Calculated properties

AuCuSn in I4/mmm, #139, uniaxial strain ∥ [110]: +4.5% by optB88-vdW -> V/N 19.4 A^3/atom
C3Mo2TiV3 in P3m1, #156 by optPBE-vdW -> V/N 11.9 A^3/atom
RhPt2Sn in P4/mmm, +1.2% uniaxial strain along [110] by DFT (PBEsol) -> V/N 15.7 A^3/atom
MgSeTe4Zn4 in R3m, #160, under an applied pressure of 1 GPa by OFR2 -> V/N 27.1 A^3/atom
hexagonal PdTe, (0001)-plane biaxial strain: +1% by DFT-LDA -> V/N 20.6 A^3/atom; vs expt.: unstrained PdTe (P63/mmc): volume = 21.17 Å³/atom (diffraction)
MgNb2Ni3 in P4/mmm, #123, (001)-plane biaxial strain: +1.6% by HSE06 hybrid DFT -> V/N 14.0 A^3/atom
HgLiN in R3m, #160 by DFT (PBEsol) -> V/N 14.8 A^3/atom
AgInLiZn in F-43m, #216 by PET-OMAD-S (machine-learned potential) -> V/N 16.6 A^3/atom